Calculated properties

1. BaCaTi2O6 in Pmm2: MACE-MPA-0 (machine-learned potential) volume per atom 13 Å³ per atom
2. GeSi in I-4m2, no. 119: DFT (PBEsol) volume per atom 17 Å³ per atom
3. Cu2O2Sr in I41/amd, no. 141, (110)-plane biaxial strain: +1%: rigid-ion Morse (force field) (remark: doubtful: it relaxed to a cell whose proportions differ from the given one's by over 8%) volume per atom 14 Å³ per atom
4. Ba4Fe in Pm-3m, no. 221: DFT (PBEsol) volume per atom 47 Å³ per atom
5. MoO4Sr in I41/a, no. 88, under an applied pressure of 16 GPa: PET-OMat-S (machine-learned potential) volume per atom 13 Å³ per atom [experiment: MoO4Sr (I41/a) at ambient pressure: volume = 14.64 Å³/atom (298 K, diffraction)]
6. ZnRhTe in F-43m, -1.2% biaxial strain in the (110) plane: DFT (r2SCAN) volume per atom 19 Å³ per atom
7. Al2Cd2Y in I4/mmm, no. 139: PBEsol+SOC volume per atom 21 Å³ per atom
8. Co2Ta in Fd-3m, no. 227, under an applied pressure of 3 GPa: DFT (PBEsol) volume per atom 12 Å³ per atom [experiment: Co2Ta (Fd-3m) at ambient pressure: volume = 12.59 Å³/atom (diffraction)]
9. OS8 in Pca21, no. 29, under an applied pressure of 8 GPa: MACE-MPA-0+D3(BJ) (machine-learned potential) volume per atom 18 Å³ per atom [experiment: OS8 (Pca21) at ambient pressure: volume = 23.66 Å³/atom (diffraction)]
10. Ir2TiVY in I-4m2, no. 119: hybrid DFT (HSE06) volume per atom 18 Å³ per atom
11. UIrSi in Pnma: MACE-MPA-0 (machine-learned potential) volume per atom 18 Å³ per atom
12. BiGaN in R-3m, no. 166: rev-vdW-DF2 volume per atom 19 Å³ per atom